Computed values

tetragonal LiCu2AsSe4 in I-4; HSE06; theoretical minimum direct band gap 0.78 eV
rhombohedral LaCdPO in R-3m; HSE06; theoretical minimum direct band gap 2.17 eV; ρ 6.09 g cm⁻³; energy relative to competing phases -30 meV/atom
monoclinic ZnBeVN3 in Cc; r2SCAN+rVV10; theoretical minimum direct band gap 1.96 eV
MgTeO3 in P63mc; HSE06; theoretical minimum direct band gap 5.74 eV
triclinic sodium orthosilicate in P-1; HSE06; theoretical minimum direct band gap 5.13 eV
LiVCl3 in Cmcm; GGA-PBE; theoretical minimum direct band gap 1.67 eV
monoclinic V2MoO8 in C2/m; HSE06; theoretical minimum direct band gap 1.81 eV
α-lead fluoride; r²SCAN; theoretical minimum direct band gap 4.92 eV [expt.: PbF2 (CaF2 type, Fm-3m): band gap = 5.0 eV (approximate)]
hexagonal Sr5As3H in P63/mcm; r2SCAN+rVV10; theoretical minimum direct band gap 1.09 eV
hexagonal Hg3AsSe4Br in P63mc; HSEsol; theoretical minimum direct band gap 2.19 eV; theoretical Eg^SOC 1.91 eV; ρ 7.24 g cm⁻³; energy relative to competing phases -9 meV/atom [expt.: optical gap = 2.1 eV (taken as an indirect gap, at an unstated temperature, from a Tauc plot of absorption, on a single crystal)]
BiHgO2I in P21/m; HSE06; theoretical minimum direct band gap 2.94 eV; ρ 7.41 g cm⁻³; energy relative to competing phases 10 meV/atom
CaCO2(SO4) in C2; HSE06; theoretical minimum direct band gap 7.22 eV
tetragonal CdGaAlS4 in I-4; r2SCANh; theoretical minimum direct band gap 3.63 eV; ρ 3.53 g cm⁻³; energy relative to competing phases 1 meV/atom
orthorhombic lutetium sulfide in Pnma; GGA-PBE; theoretical minimum direct band gap 0.71 eV
triclinic (PHICl)(PHI2) in P1; HSE06; theoretical minimum direct band gap 2.87 eV
monoclinic Tl6ThI10 in C2/m; HSE06; theoretical minimum direct band gap 2.96 eV